Volume, by material and method

NdBi2O4Cl (P4/mmm): calculated: r²SCAN 17.5 Å³/atom; HSE 17.47 Å³/atom; GGA-PBEsol 16.8 Å³/atom | measured: 17.16 Å³/atom (diffraction)
monoclinic TiO (C2/m): calculated: LDA 10.16 Å³/atom; SCAN 10.7 Å³/atom; GGA-PBE 10.85 Å³/atom | measured: 10.80 Å³/atom (diffraction)
DyPd2Sn (Fm-3m): calculated: r²SCAN 19.15 Å³/atom; GGA-PBE 19.59 Å³/atom; GGA-PBEsol 18.71 Å³/atom | measured: 18.97 Å³/atom (diffraction)
CsAlO2 (Fd-3m): calculated: GGA-PBEsol 16.73 Å³/atom; HSE 16.77 Å³/atom; r²SCAN 16.77 Å³/atom | measured: 16.60 Å³/atom (diffraction)
ZnTa2O6 (Pbcn): calculated: r2SCANh 11.25 Å³/atom; r²SCAN 11.32 Å³/atom; HSE 11.36 Å³/atom | measured: 11.32 Å³/atom (diffraction)
Sr2Al(CO3)F5 (P21/c): calculated: r²SCAN 12.82 Å³/atom; HSE 13.05 Å³/atom | measured: 12.85 Å³/atom (diffraction)
C5H3N3 (P212121): calculated: r2SCAN+rVV10 10.55 Å³/atom | measured: 11.79 Å³/atom (295 K, diffraction)
C5H6N2O4 (P-1): calculated: r2SCAN+D3(BJ) 9.202 Å³/atom; HSE06+D3 9.477 Å³/atom; r2SCAN+rVV10 9.05 Å³/atom | measured: 9.88 Å³/atom (293 K, diffraction)
C26H16S2 (P2/c): calculated: r2SCAN+D4 10.29 Å³/atom; r2SCAN+D3(BJ) 10.19 Å³/atom; rVV10 10.2 Å³/atom | measured: 10.57 Å³/atom (173 K, diffraction)
K2AgAs3Se6 (P21/c): calculated: r2SCAN+rVV10 27.83 Å³/atom | measured: 27.89 Å³/atom (diffraction)
full-Heusler Co2TiSn: calculated: r²SCAN 13.88 Å³/atom; LDA 13.1 Å³/atom; HSE 14.13 Å³/atom | measured: 13.91 Å³/atom (diffraction)
LiAlCl4 (P21/c): calculated: r²SCAN 24.63 Å³/atom; r2SCAN0 24.55 Å³/atom; r2SCAN+rVV10 23.22 Å³/atom | measured: 24.63 Å³/atom (diffraction)